YAlO3 (Imma) | GGA-PBE | longitudinal speed of sound in a polycrystal 7.771 km/s | transverse speed of sound in a polycrystal 4.330 km/s | elastic Debye temperature 657.7 K; vs observed: YAlO3 (Pnma): longitudinal speed of sound = 8.13 km/s (at room temperature, from the elastic moduli and density); YAlO3 (perovskite structure, Pnma): transverse speed of sound = 4.57 km/s (polycrystal)
L12 Fe3Ni (Pm-3m) | EAM (force field) | longitudinal speed of sound in a polycrystal 4.688 km/s | transverse speed of sound in a polycrystal 2.174 km/s | elastic Debye temperature 322.1 K
CuAl₃ (Pm3̄m) | EAM (force field) | longitudinal speed of sound in a polycrystal 6.383 km/s | transverse speed of sound in a polycrystal 3.219 km/s | elastic Debye temperature 430.3 K
L12 LaPb3 (Pm-3m) | GGA-PBE | longitudinal speed of sound in a polycrystal 2.707 km/s | transverse speed of sound in a polycrystal 1.423 km/s | elastic Debye temperature 151.1 K
BaTiS₃ (R3m) | SCAN | longitudinal speed of sound in a polycrystal 5.292 km/s | transverse speed of sound in a polycrystal 2.894 km/s | elastic Debye temperature 339.3 K
Ga3YN4 (P-43m) | PET-MAD-S 1.6 (machine-learned potential) | longitudinal speed of sound in a polycrystal 6.566 km/s | transverse speed of sound in a polycrystal 3.377 km/s | elastic Debye temperature 479.9 K
L10 NiFe | GGA-PBE | longitudinal speed of sound in a polycrystal 6.122 km/s | transverse speed of sound in a polycrystal 3.216 km/s | elastic Debye temperature 476.8 K; vs observed: NiFe (alloy, Fm-3m): Debye temperature = 419 K (from elastic constants, from low-temperature single-crystal elastic constants)
Li2MnO2 (Immm) | GGA-PBEsol (remark: not the ground state) | longitudinal speed of sound in a polycrystal 7.050 km/s | transverse speed of sound in a polycrystal 4.040 km/s | elastic Debye temperature 628.8 K
Mo | PET-MAD-S 1.6 (machine-learned potential) | longitudinal speed of sound in a polycrystal 5.547 km/s | transverse speed of sound in a polycrystal 3.182 km/s | elastic Debye temperature 419.3 K; vs observed: longitudinal speed of sound = 6250 m/s (bcc), transverse speed of sound = 3350 m/s (298 K), Debye temperature = 460 K (calorimetric, low-temperature specific heat)
Al4As3Sb (Cm) | GGA-PBEsol | longitudinal speed of sound in a polycrystal 5.444 km/s | transverse speed of sound in a polycrystal 3.055 km/s | elastic Debye temperature 348.9 K
Ag2Se (Fm-3m) | PW91 | longitudinal speed of sound in a polycrystal 3.039 km/s | transverse speed of sound in a polycrystal 0.770 km/s | elastic Debye temperature 92.52 K; vs observed: Ag2Se (P212121): Debye temperature = 141 K (298 K)
delta-NbN | PET-OMAD-S (machine-learned potential) | longitudinal speed of sound in a polycrystal 8.242 km/s | transverse speed of sound in a polycrystal 4.452 km/s | elastic Debye temperature 675.7 K; vs observed: Debye temperature = 363 K (calorimetric, heat capacity); NbN (hexagonal epsilon-NbN, P63/mmc): longitudinal speed of sound = 8.77 km/s (ceramic, 300 K, ultrasonic interferometry), transverse speed of sound = 4.91 km/s (ceramic, 300 K, ultrasonic interferometry)
ScTaFe2 (Fm-3m), on the lattice of TiTaFe2 | SevenNet-l3i5 (machine-learned potential) | longitudinal speed of sound in a polycrystal 5.361 km/s | transverse speed of sound in a polycrystal 2.235 km/s | elastic Debye temperature 314.6 K
V₂InO₄ (Fd3̄m) | SevenNet-l3i5 (machine-learned potential) (remark: not the ground state) | longitudinal speed of sound in a polycrystal 5.706 km/s | transverse speed of sound in a polycrystal 2.034 km/s | elastic Debye temperature 297.6 K
rock-salt PbS, initially in the B1 phase | GGA-PBEsol | longitudinal speed of sound in a polycrystal 3.678 km/s | transverse speed of sound in a polycrystal 2.072 km/s | elastic Debye temperature 232.5 K; vs observed: longitudinal speed of sound = 3450 m/s, or 3.45 km/s (300 K, ultrasonic pulse-echo), transverse speed of sound = 2.05 km/s (from the shear modulus and density), Debye temperature = 229 K (from elastic constants)
rock-salt GeSe (Fm3̄m) | GGA-PBE | longitudinal speed of sound in a polycrystal 4.624 km/s | transverse speed of sound in a polycrystal 2.851 km/s | elastic Debye temperature 331.2 K
YZn2 (Fd-3m), on the lattice of HfZn2 | MACE-MPA-0 (machine-learned potential) | longitudinal speed of sound in a polycrystal 5.708 km/s | transverse speed of sound in a polycrystal 2.858 km/s | elastic Debye temperature 375.5 K
BaSrMn₂O₆ (Fm3̄m) | MACE-MPA-0 (machine-learned potential) (remark: not the ground state) | longitudinal speed of sound in a polycrystal 6.027 km/s | transverse speed of sound in a polycrystal 3.717 km/s | elastic Debye temperature 527.6 K
NbNi4Sn (F-43m) | PET-OMat-S (machine-learned potential) | longitudinal speed of sound in a polycrystal 5.088 km/s | transverse speed of sound in a polycrystal 2.254 km/s | elastic Debye temperature 319.6 K
Ba₂TiSnO₆ (Fm3̄m) | SevenNet-l3i5 (machine-learned potential) | longitudinal speed of sound in a polycrystal 6.519 km/s | transverse speed of sound in a polycrystal 3.794 km/s | elastic Debye temperature 521.3 K
TaNiAl2 (I4/mmm) | MACE-MPA-0 (machine-learned potential) (remark: doubtful: it relaxed to a cell whose proportions differ from the given one's by over 8%) | longitudinal speed of sound in a polycrystal 4.588 km/s | transverse speed of sound in a polycrystal 1.602 km/s | elastic Debye temperature 223.9 K
Cd3ZnS4 (P-43m) | Stillinger-Weber (force field) | longitudinal speed of sound in a polycrystal 4.978 km/s | transverse speed of sound in a polycrystal 2.870 km/s | elastic Debye temperature 331.0 K
Sr₂TiGeO₆ (Fm3̄m) | MACE-MPA-0 (machine-learned potential) | longitudinal speed of sound in a polycrystal 7.561 km/s | transverse speed of sound in a polycrystal 4.489 km/s | elastic Debye temperature 650.8 K
body-centered cubic V | PET-MAD-S 1.6 (machine-learned potential) | longitudinal speed of sound in a polycrystal 4.964 km/s | transverse speed of sound in a polycrystal 1.987 km/s | elastic Debye temperature 281.7 K; vs observed: longitudinal speed of sound = 6.02 km/s (isotropic average of ultrasonic elastic constants of Katahara et al.), transverse speed of sound = 2.77 km/s, Debye temperature = 399 K (calorimetric, limit T to 0 K)
NaCl-type TlI | GGA-PBE (remark: doubtful) | longitudinal speed of sound in a polycrystal 1.911 km/s | transverse speed of sound in a polycrystal 0.995 km/s | elastic Debye temperature 93.21 K; vs observed: TlI (Cmcm): Debye temperature = 103 K (polycrystal, calorimetric, specific heat at 1.7-20 K)
Pb2AlTaO6 (Fm-3m) | MACE-MPA-0 (machine-learned potential) | longitudinal speed of sound in a polycrystal 5.363 km/s | transverse speed of sound in a polycrystal 2.908 km/s | elastic Debye temperature 415.7 K
CaNi₂ (Fd3̄m), fixed CaPd₂ cell | PET-OMat-S (machine-learned potential) | longitudinal speed of sound in a polycrystal 3.138 km/s | transverse speed of sound in a polycrystal 2.160 km/s | elastic Debye temperature 260.9 K
Li3Pb (Fm-3m), on the lattice of Li3Ge | PET-OMAD-S (machine-learned potential) | longitudinal speed of sound in a polycrystal 3.672 km/s | transverse speed of sound in a polycrystal 1.891 km/s | elastic Debye temperature 257.4 K
Cu3In (Pm-3m) | PET-MAD-S 1.6 (machine-learned potential) | longitudinal speed of sound in a polycrystal 4.368 km/s | transverse speed of sound in a polycrystal 2.235 km/s | elastic Debye temperature 310.4 K
L12 Ni₃Ge (Pm3̄m) | PET-OMat-S (machine-learned potential) | longitudinal speed of sound in a polycrystal 5.809 km/s | transverse speed of sound in a polycrystal 3.106 km/s | elastic Debye temperature 459.5 K
zinc-blende SiGe (F-43m) | LDA | longitudinal speed of sound in a polycrystal 6.457 km/s | transverse speed of sound in a polycrystal 3.925 km/s | elastic Debye temperature 471.1 K
ZnFe2Se4 (Fd-3m) | MACE-MPA-0 (machine-learned potential) | longitudinal speed of sound in a polycrystal 4.042 km/s | transverse speed of sound in a polycrystal 2.225 km/s | elastic Debye temperature 276.0 K